| compound | symmetry | theory | electronic DOS in a window of about ±0.4 eV centered on the Fermi energy [states/eV per atom] | electron spin polarization in an energy window around EF [%] | largest atomic spin magnetic moment [μ_B] | lab value |
|---|---|---|---|---|---|---|
| Sr3Fe2O4Cl2 | I4/mmm, no. 139 | HSE06 hybrid DFT | 0.079 | -99.98 | 3.713 | ordered moment 2.82 μB (for Fe) |